## YCo9Si4 [I4/mcm]
r2SCAN meta-GGA results
volume: 12.1 Å³ per atom

## Pt3Ge2 [Cmcm]
DFT (PBEsol) results
volume: 16.0 Å³ per atom
experimental value: Pt3Ge2 (Pnma): volume 15.83 Å³/atom (diffraction)

## alpha-BiBr [C2/m]
r2SCAN+rVV10 results
net magnetic moment μ: 0.00 μB/atom

## Ruddlesden-Popper Ti2Ca3O7(110) slab, against: water
HSE06, as a correction to r2SCAN+rVV10 results
ionisation energy calculated with HSE06: 6.88 eV
HSE06 electron affinity: 2.81 eV

## AlBaBO4 [Cm], substitutional N impurity at the O site (N_{O})
the study of a defect (r2SCAN, against HSE06's band edges) results
ΔEf of the defect at midgap under optimal growth conditions for its formation: 2.33 eV

## GaY3Te2 [Immm]
r2SCAN+rVV10 results
shear modulus: 37 GPa
elastic modulus (E): 92 GPa

## Zr7HfN8 [Fm-3m]
r2SCAN meta-GGA results
bulk modulus: 266 GPa

## Al4Fe5Tc [P4/mmm]
r2SCAN meta-GGA results
bulk modulus: 126 GPa

## scheelite-type VYO4, neutral Y vacancy (Vac_{Y})
r2SCAN meta-GGA results
total magnetic moment change ΔM upon vacancy formation: 1 Bohr magnetons

## Cu2CoF9 [P-3m1]
r2SCAN meta-GGA results
ΔHf: -1.80 eV per atom

## PbHf2 [I4/mmm], no spin
r2SCAN+rVV10 results
volume: 22.7 Å³ per atom

## Cu2CdGeTeS3 [Cm]
HSE06 hybrid DFT results
calculated min. direct gap: 1.24 eV
calculated band gap with SOC: 1.19 eV

## Hf4CN [Imma]
r2SCAN meta-GGA results
ΔHf: -1.03 eV per atom

## Bi8CuGa16S31 [P1]
r2SCAN meta-GGA results
volume: 24.9 Å³ per atom

## Heusler GaTiNi2 [Fm-3m]
r2SCAN meta-GGA results
volume: 12.4 Å³ per atom
experimental value: volume 12.71 Å³/atom (diffraction)

## K2SrZn2O4 [Pnna]
r2SCAN meta-GGA results
ΔHf: -1.84 eV per atom

## SnAs3(20-25) slab [R-3m]
r2SCAN+rVV10 results
surface energy: 0.54 J m⁻²

## V5Ge3 [I4/mcm], no spin
r2SCAN meta-GGA results
ρ_calc: 7.21 g/cm³
crystal binding energy relative to isolated atoms: 4.79 eV per atom
N(EF): 0.532 per eV per atom

## AlAuLu [P-62m]
DFT (PBEsol) results
volume: 19.5 Å³ per atom

## MgCoSi2 [Cmcm], (010) surface, no spin
r2SCAN meta-GGA results
E_vac − EF: 3.59 eV

## pyrochlore Y2Ge2O7
r2SCAN+rVV10 results
volume: 11.0 Å³ per atom
experimental value: Y2Ge2O7 (P43212): volume 13.01 Å³/atom (295 K, diffraction)

## Ag2Ga2Se3S [C2], (11-1) surface
r2SCAN meta-GGA results
surface energy: 0.38 J m⁻²

## Ba2CoO4 [P21/c]
r2SCAN+U results
volume: 17.0 Å³ per atom
experimental value: volume 16.64 Å³/atom (293 K, diffraction)

## C14 Co3Mo2Si(11-23) slab
r2SCAN meta-GGA results
surface energy: 2.84 J m⁻²

## Ta2Cd2O7(111) slab [C2/m]
r2SCAN meta-GGA results
surface energy: 0.87 J m⁻²

## Na2CO3 [P6_3/mmc]
HSE06 hybrid DFT results
calculated energy gap: 5.13 eV

## Bi4Au2Rb [P4_2/mnm]
r2SCAN+rVV10 results
net magnetic moment μ: 0.00 μB/atom

## Pb3(BO3)2 [C2/m], scheme: MBD-FI, parts: layers
HSE06+MBD-FI (on r2SCAN+rVV10's structures) results
E_exf (HSE06+MBD-FI): 18.3 meV/Å^2

## Co2Ni5 [C2/c]
r2SCAN+rVV10 results
net magnetic moment μ: 1.06 μB/atom

## Cd2SiTe4 [I-42m], neutral Te vacancy
r2SCAN meta-GGA results
total magnetic moment change ΔM upon vacancy formation: 0.00 Bohr magnetons

## Na2SiTeO6 [R3]
r2SCAN meta-GGA results
ρ_calc: 4.35 g/cm³
formation energy with respect to competing phases: 24 meV/atom
crystal binding energy relative to isolated atoms: 4.59 eV per atom

## BaCu3Sb2 [C2/m]
r2SCAN+rVV10 results
volume: 21.9 Å³ per atom